Calculated properties

compound	symmetry	case	theory	remark	result	lab value
Heusler MnFe2Al	Fm-3m	+2.4% uniaxial strain along [110], other dimensions held	GGA-PBEsol	not the ground state	mean nearest-neighbour distance 2.424 Å; min. Mn–1NN distance 2.423 Å; longest center-to-vertex distance in the Mn coordination polyhedron 2.466 Å	-
NbIr	Pmma	-	GGA-PBE	-	calculated Eg 0.00 eV	NbIr (phase not stated): band gap 0 eV (a metal, no gap)
1T-hafnium disulfide	P-3m1	-	r2SCAN+rVV10	doubtful: it includes the strain energy of another functional's geometry	formation energy -1.88 eV atom⁻¹	-
Sr2TiMoO6	P4/mmm	-	GGA-PBEsol	-	DOS within ~0.2 eV of EF 0.244 states/eV per atom	-
ordered Hf0.25Zr0.25Ti0.5Se2	-	isolated sheet	GGA-PBEsol	doubtful	DOS within ~0.2 eV of EF 0.180 states/eV per atom	-
potassium lutetium sulfide (KLuS2)	R-3m	-	GGA-PBE	-	lattice constant a 3.976 Å; cell length c 22.07 Å; theoretical density 4.588 g/cm3; mean nearest-neighbour distance 2.839 Å	a = 3.947 Å
InAl3As4	Cm	-1% uniaxial strain along [001]	HSE	-	calculated Eg 2.00 eV	-
PbHgS2	R3m	-	DFT-LDA	-	average volume per atom 28.8 Å^3/atom	-